Calculated properties

When Ag2PtIr [P4/mmm] is calculated with PBEsol, the energy of formation is 0.3 eV per atom. When NbTa [Pm-3m] is calculated with PBE, the density of states within about 0.2 eV of the Fermi level is 1.449 states/eV per atom, the mean Fermi velocity is 5.426 10⁵ m/s, the Drude plasma energy (mean over directions) is 9.182 eV and the resistivity times mean free path, ρλ (mean over directions) is 3.975 10⁻¹⁶ Ω m². When Ti3CdC [Pm-3m] is calculated with PBE, the lowest optical phonon at the zone centre (negative if imaginary) is 157.1 cm⁻¹. When ScInN2 [P3m1] is calculated with r2SCAN, the energy of formation is -1.0 eV per atom. When Ga3Nb [I4/mmm] (same cell size and shape as NbAl3) is calculated with PBEsol, the density of states within about 0.2 eV of the Fermi level is 0.161 states/eV per atom, the mean Fermi velocity is 3.395 10⁵ m/s, the Drude plasma energy (mean over directions) is 2.170 eV, the Drude plasma energy (in the basal plane) is 2.093 eV, the Drude plasma energy (along c) is 2.316 eV and the resistivity times mean free path, ρλ (mean over directions) is 48.40 10⁻¹⁶ Ω m². When HfTaC2 [P4/mmm] is calculated with r2SCAN, the energy of formation is -1.0 eV per atom. When NiSi3P4 [I-42m] (ε_biax = -4.5% in the (001) plane, all other strains zero) is calculated with PET-OMat-S+D3(BJ) (machine-learned potential), the energy relative to the unstrained cell is 58.86 meV/atom and the mean in-plane stress, positive in tension is -13.53 GPa. We ran PBEsol on Al2InScN4 [P4mm] and found that its volume is 10 Å³ per atom. When wurtzite AlN [P63mc] is calculated with PBEsol, the lowest optical phonon at the zone centre (negative if imaginary) is 233.4 cm⁻¹, the mean lattice thermal conductivity at 300 K is 310.9 W/(m K), the lattice thermal conductivity across the c axis at 300 K is 320.4 W/(m K), the lattice thermal conductivity along the c axis at 300 K is 292.0 W/(m K) and the mean lattice thermal conductivity at 300 K with a single isotope of each element is 311.3 W/(m K). Measurements on AlN (P63mc) find a thermal conductivity of 180 W/(m K) (wurtzite, ceramic), a thermal conductivity of 285 W/(m K) (hexagonal) and a thermal conductivity of 2.85 W/(cm K) (2H). When rock-salt CaS [Fm-3m] (at 1 GPa) is calculated with PET-OMAD-S (machine-learned potential), the shear modulus (Hill average) is 40.90 GPa, the Young's modulus (Hill average) is 100.7 GPa, the elastic constant C11 is 141.2 GPa, the elastic constant C12 is 22.76 GPa, the elastic constant C44 is 31.79 GPa and the Poisson's ratio (Hill average) is 0.231. We ran PBEsol on Ga2Y [P6/mmm] and found that its lattice constant c is 4.038 Å, its density is 6.263 g/cm³ and its mean distance to the nearest neighbour is 2.648 Å. In experiments on it, a = 4.2, c = 4.1 Å. We ran LDA on ZnCdS2 [P3m1] and found that its energy of formation is -0.8 eV per atom. When Al2Ti [Fm-3m] is calculated with PBE, the density of states within about 0.2 eV of the Fermi level is 0.666 states/eV per atom, the mean Fermi velocity is 4.055 10⁵ m/s, the shear modulus (Hill average) is 7.91 GPa, the Young's modulus (Hill average) is 22.89 GPa, the elastic constant C11 is 82.11 GPa and the elastic constant C12 is 65.70 GPa. When Zr3CN2 [I4/mmm] is calculated with r2SCAN (remark: without LO-TO splitting), the top optical phonon is 547 cm⁻¹. We ran PET-OMat-S (machine-learned potential) on Pt [Fm-3m] (at 1.5 GPa) and found that its volume is 16 Å³ per atom. When Pt (Fm-3m) at ambient pressure is measured, the volume is 15.09 Å³/atom (diffraction). When ZnSiN2 [P3m1] ((10-10)-plane biaxial strain: +2%) is calculated with PBEsol, the hole mass (harmonic mean over directions) is 0.570 m_e, the shear modulus (Hill average) is 93.55 GPa, the Young's modulus (Hill average) is 234.2 GPa, the energy relative to the unstrained cell is 8.763 meV/atom and the mean in-plane stress, positive in tension is 7.058 GPa. When YScN2 [P3m1] is calculated with rSCAN, the hole mass (harmonic mean over directions) is 0.459 m_e. When Pb2CdS3 [P-3m1] is calculated with PBEsol, the elastic Debye temperature is 221.6 K. When AlScN2 [R3m] is calculated with PBE, the mean electron mass is 1.85 electron masses. When zinc-blende BeSe [F-43m] (+0.75% uniaxial strain along [111]) is calculated with LDA, the calculated band gap is 2.4 eV. Measurements on unstrained BeSe (adamantine, F-43m) find a band gap of 4.3 eV (300 K). When W2RuPt [Pmm2] is calculated with r2SCAN, the density of states within about 0.2 eV of the Fermi level is 0.723 states/eV per atom, the mean Fermi velocity is 4.473 10⁵ m/s, the shear modulus (Hill average) is 158.8 GPa, the Young's modulus (Hill average) is 409.1 GPa, the Drude plasma energy (mean over directions) is 5.581 eV and the resistivity times mean free path, ρλ (mean over directions) is 8.462 10⁻¹⁶ Ω m². When 2H-AlAgO2 (at 8 GPa) is calculated with PBEsol, the calculated smallest direct gap is 2.706 eV. When AlCuCoNb [P4mm] is calculated with PBE, the energy of formation is -0.3 eV per atom. We ran PBEsol on ZnHgSeTe [R3m] and found that its volume is 28 Å³ per atom.